According to r2SCAN meta-GGA, Ta2WAl [#123] has a volume of 17 Å³/atom.
According to AM05, carborundum (SiC) [#156] (under uniaxial strain of +1.5% in the [11-20] direction) has a volume of 10 Å³/atom. In experiments on unstrained SiC (R3m), the volume is 10.35 Å³/atom (diffraction).
At the DFT (PBEsol) level, Ga7P6As [#160] shows a volume of 20 Å³/atom.
According to rVV10, antimony sulfochloride (SbSCl) [#156] has a volume of 27 Å³/atom.